- YZnAsO (space group #129): HSE06 hybrid DFT theoretical band gap 1.81 eV [measured: band gap = 1.9 eV (optical)]